formula  space group  case  method  remark  volume [Å3/atom]  experiment
NaPF₆ (sodium hexafluorophosphate)  Fm3̄m  -  GGA-PBEsol  doubtful  14.9  volume 13.79 Å³/atom (diffraction)
ZnSiN₂ (zinc silicon nitride)  R3̄m  biaxial ε_∥ = -2%, (0001) plane  GGA-PBEsol  -  8.3  -
NiAuIn₂  P2/m  -  PET-OMat-S (machine-learned potential)  -  20.3  -
ordered SrGa₁.₅Al₂.₅  P2  -  PET-OMat-S (machine-learned potential)  -  22.0  -
ordered Ge₀.₇₅Si₀.₂₅  R3m  -  GGA-PBE  -  22.8  -
ordered GaP₀.₃₇₅As₀.₆₂₅  P2  uniaxially strained by -0.75% along [100]  r²SCAN  -  21.7  -
Sr₂ZrPbO₆  Fm3̄m  -  GGA-PBE  -  15.1  -
fcc wolfram  -  -  r²SCAN  -  16.3  W (Im-3m): volume 15.85 Å³/atom (diffraction)
YGaAlN₃  P1  -  GGA-PBEsol  -  12.7  -
Pd₃Sn  Pmmn  -  MACE-MPA-0 (machine-learned potential)  -  16.5  Pd3Sn (Pm-3m): volume 15.71 Å³/atom (diffraction)
ordered HgS₀.₅Se₀.₅  P3m1  -  PET-OMAD-S (machine-learned potential)  -  27.0  -
AlBP2  P-62m  -  rev-vdW-DF2  -  18.3  -
PbS (lead sulphide)  P6₃mc  -  rev-vdW-DF2  -  27.0  PbS (Fm-3m): volume 25.98 Å³/atom (200 K, diffraction)
W3MoS3Se5  Cm  -  PBE+D3(BJ)  -  18.9  -
ordered Sr₂Hg₀.₅Cd₀.₅Ge  R3̄m  biaxial ε_∥ = -1%, (112̄0) plane  SevenNet-l3i5 (machine-learned potential)  -  30.1  -
FeCo₆Pt₇  P4/mmm  biaxial ε_∥ = -1.5%, (001) plane  MACE-MPA-0 (machine-learned potential)  -  13.4  -
ordered In₀.₅Ga₀.₅N  P3m1  -  MACE-MPA-0 (machine-learned potential)  -  13.8  -
YVO₃  Pm3̄m  -  PBE+U  not the ground state; doubtful  11.6  YVO3 (Pnma): volume 11.14 Å³/atom (diffraction)
costibite cobalt sulfoantimonide  Pmn2₁  P = 5 GPa  PET-OMat-S (machine-learned potential)  -  16.5  CoSbS (Pmn21) at ambient pressure: volume 17.15 Å³/atom (diffraction)
Gd₅Ru₃Al₂  I2₁3  -  PBE+U  -  23.0  -
zinc blende cadmium(II) telluride  F4̄3m  -  PW91  -  36.3  volume 34.01 Å³/atom (diffraction)
YAlO3  I4/mcm  at 2 GPa  WC  -  10.0  YAlO3 (P63/mmc) at ambient pressure: volume 12.34 Å³/atom (diffraction)
ordered CsPbCl₁.₅Br₁.₅  P4mm  -  PET-MAD-S 1.6 (machine-learned potential)  -  39.3  -
ordered Mg₀.₅Zn₀.₅Te  P3m1  -  PET-OMAD-S (machine-learned potential)  -  30.6  -